Calculated properties

| Formula | Symmetry | Case | Method | Remark | Highest zone-center phonon frequency [cm⁻¹] | observed |
|---|---|---|---|---|---|---|
| CaAgSn3 | I4mm, #107 | with the lattice vectors of BaAgSn3 | HSE06 hybrid DFT | without LO-TO splitting | 167 | - |
| Ba2GeSe4 | Ama2 | - | DFT (PBEsol) | without LO-TO splitting | 271 | - |
| PbBrI | P21/m, #11 | under biaxial strain of +2% in the (100) plane, other dimensions fixed | r2SCAN+rVV10 | without LO-TO splitting | 117 | - |
| Hf2ZrSeTe5 | P3m1, #156 | external pressure of 6 GPa | r2SCAN+D3(BJ) | without LO-TO splitting | 252 | - |
| LaScTa2O8 | C2, #5 | - | HSE06 hybrid DFT | without LO-TO splitting | 812 | - |
| Ta4AlW5 | P4/mmm, #123 | (001) in-plane biaxial strain of +1% | r2SCAN meta-GGA | without LO-TO splitting | 345 | - |
| Cu2Zn3O5 | R3m, #160 | - | SevenNet-0 (machine-learned potential) | without LO-TO splitting | 478 | - |
| alpha-PbO2-type SnO2 | Pbcn | - | r2SCAN meta-GGA | without LO-TO splitting | 744 | SnO2 (rutile, P42/mnm): highest zone-centre phonon = 779.2 cm⁻¹ (powder, Raman) |
| MgPd5 | Cmmm, #65 | external pressure of 3 GPa | PET-OMat-S (machine-learned potential) | without LO-TO splitting | 260 | - |
| BaAs3 | C2/m, #12 | (001) in-plane biaxial strain of +1.6% | PET-OMAD-S (machine-learned potential) | without LO-TO splitting | 235 | - |
| Ta2CuAl3 | R-3m, #166 | - | EAM (force field) | doubtful: it relaxed to a cell whose proportions differ from the given one's by over 8%; without LO-TO splitting | 443 | - |
| Cd5STe4 | R3m | - | r2SCAN meta-GGA | without LO-TO splitting | 267 | - |
| RuO2 | P42/mnm, #136 | (110) in-plane biaxial strain of -1.5% | SevenNet-l3i5 (machine-learned potential) | without LO-TO splitting | 608 | unstrained RuO2 (rutile, P42/mnm): highest zone-centre phonon = 716 cm⁻¹ (single crystal, B2g, highest of Raman-active modes only, Raman scattering) |
| BaSr2CaO4 | Cmmm, #65 | (001) in-plane biaxial strain of -0.8% | r2SCAN meta-GGA | without LO-TO splitting | 441 | - |
| Nb3W2Mo | P2/m, #10 | +0.75% strain applied along the [001] axis | DFT (PBEsol) | without LO-TO splitting | 248 | - |
| AlAsO4 | I41/amd, #141 | - | DFT (PBEsol) | without LO-TO splitting | 915 | - |
| LaPdMnGe2 | I-4m2, #119 | external pressure of 20 GPa | MACE-MPA-0 (machine-learned potential) | without LO-TO splitting | 274 | - |
| AuInSb | P4/nmm, #129 | - | DFT (PBEsol) | without LO-TO splitting | 140 | - |
| AlSb | - | +1.5% [110]/[001] shear strain | DFT (PBEsol) | without LO-TO splitting | 314 | unstrained AlSb (F-43m): highest zone-centre phonon = 319 cm⁻¹ (infrared reststrahlen reflectivity) |
| Ru8Ga | I4/mmm | on the lattice of Cu8Ga | r2SCAN meta-GGA | without LO-TO splitting | 338 | - |
| ZrAl2 | P6/mmm | - | DFT (PBEsol) | without LO-TO splitting | 408 | - |
| MgPbSn2Te4 | P2/m, #10 | - | PET-MAD-S 1.6 (machine-learned potential) | without LO-TO splitting | 164 | - |
| LiAgGa2S4 | I-42m, #121 | under biaxial strain of +2.4% in the (001) plane, other dimensions fixed | HISS | without LO-TO splitting | 353 | - |
| RbMg3ZnPAs2 | Pmm2, #25 | - | DFT (PBEsol) | without LO-TO splitting | 324 | - |